TM run on rutile MgF2 in P42/mnm, +1% biaxial strain in the (110) plane finished: volume per atom = 10.9 Å3/atom; vs measured: unstrained MgF2 (P42/mnm): volume = 10.88 Å³/atom (diffraction)
r²SCAN run on PbZnSeTe in Cc, No. 9 (remark: doubtful: this method may have relaxed the cell to another structure than the given one) finished: volume per atom = 30.2 Å3/atom
r²SCAN run on Ca2Mg2SiGe in Pmc21, No. 26 finished: volume per atom = 22.9 Å3/atom
HSE06 run on Ni5CoPd3Pt in Pmm2 (remark: doubtful: the cell isn't fully relaxed) finished: volume per atom = 13.3 Å3/atom
SevenNet-l3i5 (machine-learned potential) run on Mg2ZrCu in Cmcm, No. 63 finished: volume per atom = 19.2 Å3/atom
PBEsol run on LaAuSbBi in Pmm2, No. 25, under uniaxial strain of -1% in the [001] direction finished: volume per atom = 26.0 Å3/atom
PET-OMat-S+D3(BJ) (machine-learned potential) run on C12H10Cl2HgN2O4 in P-1, No. 2 finished: volume per atom = 11.3 Å3/atom; vs measured: volume = 11.63 Å³/atom (298 K, diffraction)
r²SCAN run on PdSiTe in Pca21, No. 29 finished: volume per atom = 20.2 Å3/atom